Calculated properties

rhombohedral CoNiSi₄ in No. 166 by MACE-MPA-0 (machine-learned potential) => V/N 13.1 A^3/atom
marcasite-type RuAs2 in Pnnm, (100) surface, 10.9 Å film by PBEsol => specific surface energy 2.28 J m-2
monoclinic Hg₃S₂Te in No. 5, Se replacing S, substitution level 1/8 by PBE+D3(BJ) => calculated widest DOS gap near the Fermi level EF 0.632 eV, calculated gap between the highest occupied and lowest unoccupied levels 0.632 eV
tetragonal BaZrO₃ (barium zirconate) in No. 140 by r2SCAN+D3(BJ)-ATM => V/N 14.8 A^3/atom; vs experimental value: BaZrO3 (Pm-3m): volume 14.73 Å³/atom (diffraction)